Calculated properties

crystal  symmetry  system  method  remark  elastic Debye temperature [K]  experiment
hexagonal MgPtO3  P6322, no. 182  -  GGA-PBEsol  -  334.0  -
AlBPSb  Pm  -  MACE-MPA-0 (machine-learned potential)  -  341.4  -
monoclinic ordered In0.75Ga0.25P0.75Sb0.25  Cm, no. 8  -  PET-OMAD-S (machine-learned potential)  -  257.3  -
cubic CrCo2Sn  Fm-3m, no. 225  -  GGA-PBEsol  -  422.2  -
monoclinic Ag5Zn3  P2/m, no. 10  -  GGA-PBEsol  -  246.2  -
orthorhombic La3CP  Cmcm, no. 63  -  r²SCAN  -  259.9  -
CuAlS2  Pmn21  -  GGA-PBEsol  -  378.8  -
trigonal YCuTe2  P-3m1, no. 164  -  r²SCAN  -  194.2  -
orthorhombic In5N2PAs2  Imm2, no. 44  -  PET-MAD-S 1.6 (machine-learned potential)  -  289.8  -
rhombohedral Y2C  R-3m, no. 166  -  r²SCAN  -  302.1  -
orthorhombic Y2ScZn6Al6  Fmmm, no. 69  -  GGA-PBEsol  -  424.1  -
monoclinic InCrGaF6  C2, no. 5  -  HISS  -  228.2  -
Hf4N3  C2/m  -  HSE06  -  437.9  -
hexagonal TiS  P-6m2, no. 187  -  GGA-PBEsol  -  666.6  -
rhombohedral CaScS2  R-3m, no. 166  -  GGA-PBEsol  -  515.3  -
triclinic CdGa2S2Se2  P1, no. 1  on the lattice of MnGa2S2Se2  r²SCAN  -  255.7  -
trigonal Na2SrSe2  P-3m1, no. 164  -  GGA-PBEsol  -  258.2  -
monoclinic NdSiO  C2/m, no. 12  -  SevenNet-0 (machine-learned potential)  not the ground state  311.6  -
SiSn  P63mc  -  r²SCAN  -  337.2  -
V2Ir  I4/mmm  -  LDA  -  397.1  -
orthorhombic Rh4AgCu  Amm2, no. 38  -  GGA-PBEsol  -  344.3  -
monoclinic ordered In0.8Ga0.2P0.6As0.4  Cm, no. 8  -  PET-MAD-S 1.6 (machine-learned potential)  -  280.5  -
B2 TiCo  -  -  GGA-PBEsol  -  394.4  Debye temperature = 400 K (from elastic constants, quoted from Siethoff)
Cr2MoCo5  Cmmm  -  GGA-PBEsol  -  571.3  -